{"formula": "MgPb4Zn2Te7", "sg": "Imm2", "xc": "DFT (r2SCAN)", "volume [Å³/atom]": 39.1}
{"formula": "Sb4Te3", "sg": "R-3m", "case": "[11-20] axis strained uniaxially by -4.5%", "xc": "DFT-PBEsol", "remark": "doubtful: it relaxed to a cell whose proportions differ from the given one's by over 8%", "volume [Å³/atom]": 30.5}
{"formula": "Fe3Co3Pd4", "sg": "P3m1", "xc": "hybrid DFT (HSE06)", "volume [Å³/atom]": 13.7}
{"formula": "GeGaSbSe", "sg": "P3m1", "xc": "rev-vdW-DF2", "volume [Å³/atom]": 27.3}
{"formula": "AgInTe2", "sg": "P3m1", "case": "-0.8% biaxial strain in the (0001) plane", "experimental value": "unstrained AgInTe2 (I-42d): volume = 33.02 Å³/atom (diffraction)", "xc": "DFT-PBEsol", "volume [Å³/atom]": 32.9}
{"formula": "CdHg3S3Se", "sg": "R3m", "xc": "SevenNet-0 (machine-learned potential)", "volume [Å³/atom]": 22.3}
{"formula": "SnTe2", "sg": "Pa-3", "case": "ε_biax = +1.5% in the (111) plane", "xc": "hybrid DFT (HSE06)", "volume [Å³/atom]": 36.8}
{"formula": "WMoS2Se2", "sg": "P3m1", "xc": "rev-vdW-DF2", "volume [Å³/atom]": 19.1}
{"formula": "Ca5Te4Se", "sg": "C2/m", "xc": "DFT-PBEsol", "volume [Å³/atom]": 30.0}
{"formula": "PdAgSn", "sg": "P4mm", "case": "pressure: 4 GPa", "xc": "DFT (r2SCAN)", "volume [Å³/atom]": 17.7}
{"formula": "MoWCo4Ni2", "sg": "Cmmm", "xc": "MACE-MPA-0 (machine-learned potential)", "volume [Å³/atom]": 11.7}
{"formula": "Co6RhNi", "sg": "Pmm2", "xc": "DFT-PBEsol", "volume [Å³/atom]": 10.9}
{"formula": "N-Nb2O5", "case": "ε_biax = -1.2% in the (001) plane", "experimental value": "unstrained Nb2O5 (C2/c): volume = 11.91 Å³/atom (diffraction)", "xc": "hybrid DFT (HSE06)", "volume [Å³/atom]": 13.7}
{"formula": "Hf2CAs", "sg": "P63/mmc", "case": "+1% biaxial strain in the (0001) plane", "xc": "PET-MAD-S 1.6 (machine-learned potential)", "volume [Å³/atom]": 16.0}
{"formula": "LiTaTe2", "sg": "P63/mmc", "xc": "hybrid DFT (HSE06)", "volume [Å³/atom]": 22.3}
{"formula": "H8P2ClF", "sg": "F-43m", "xc": "DFT-PBEsol", "volume [Å³/atom]": 10.5}
{"formula": "RbK2Yb3S6", "sg": "C2/m", "xc": "hybrid DFT (HSE06)", "volume [Å³/atom]": 26.6}
{"formula": "NdAs2O4Cl", "sg": "P4/mmm", "xc": "DFT (r2SCAN)", "volume [Å³/atom]": 14.5}
{"formula": "Sr3SnS", "sg": "Pm-3m", "xc": "DFT-PBEsol", "volume [Å³/atom]": 34.7}
{"formula": "Sc4S2TeSeCl4", "sg": "Cm", "xc": "rev-vdW-DF2", "volume [Å³/atom]": 24.7}
{"formula": "Sr2LiO2I", "sg": "R-3m", "xc": "SevenNet-l3i5 (machine-learned potential)", "volume [Å³/atom]": 24.5}
{"formula": "AgBiS2", "sg": "R-3m", "experimental value": "AgBiS2 (P-3m1): volume = 22.79 Å³/atom (diffraction)", "xc": "SevenNet-0 (machine-learned potential)", "volume [Å³/atom]": 22.6}
{"formula": "GaAl2As3", "sg": "P3m1", "xc": "hybrid DFT (HSE06)", "volume [Å³/atom]": 22.9}
{"formula": "MgCdBe2Te4", "sg": "P3m1", "xc": "PET-OMat-S (machine-learned potential)", "volume [Å³/atom]": 28.7}
{"formula": "BaRh3Sn2", "sg": "P6/mmm", "case": "-1% biaxial strain in the (11-20) plane", "xc": "DFT-PBEsol", "volume [Å³/atom]": 20.3}
{"formula": "HfV2SiC4", "sg": "P3m1", "case": "pressure: 4 GPa", "xc": "DFT (r2SCAN)", "volume [Å³/atom]": 11.8}
{"formula": "AuNbN2", "sg": "R-3m", "xc": "DFT (LDA)", "volume [Å³/atom]": 12.8}
{"formula": "Cs4KCuO2Te", "sg": "P4/mmm", "xc": "DFT-PBEsol", "volume [Å³/atom]": 34.9}
{"formula": "La12AlSn3", "sg": "P4/mmm", "xc": "DFT-PBEsol", "volume [Å³/atom]": 30.0}
{"formula": "CdHgSTe", "sg": "P3m1", "xc": "PET-MAD-S 1.6 (machine-learned potential)", "volume [Å³/atom]": 30.3}
{"formula": "TaMoSi2C4", "sg": "P3m1", "case": "P3m1 ordering, 40% unlike pairs", "xc": "PET-MAD-S 1.6 (machine-learned potential)", "volume [Å³/atom]": 11.9}
{"formula": "ZnAs2Te", "sg": "R3m", "case": "ε_biax = +0.5% in the (0001) plane", "xc": "r²SCAN+D3(BJ)", "volume [Å³/atom]": 25.0}